{"compound": "trirutile-type MgTa2O6", "experiment": "optical gap 4.28 eV (at an unstated temperature, from the absorption edge in transmission, on a single crystal)", "method": "revTPSS", "calculated VBM–CBM gap [eV]": 2.99}
{"compound": "Hf2ZrSe3Te3", "space_group": "P31m, No. 157", "method": "HSE06+D3(BJ)", "remark": "doubtful", "calculated VBM–CBM gap [eV]": 0.26}
{"compound": "MoAs2", "space_group": "C2/m, No. 12", "system": "under uniaxial strain of +1.5% in the [001] direction", "experiment": "unstrained MoAs2 (C2/m): band gap 0 eV (a metal, no gap)", "method": "MGGAC", "calculated VBM–CBM gap [eV]": 0.00}
{"compound": "La2AgMg", "space_group": "Amm2, No. 38", "method": "LDA+U", "calculated VBM–CBM gap [eV]": 0.00}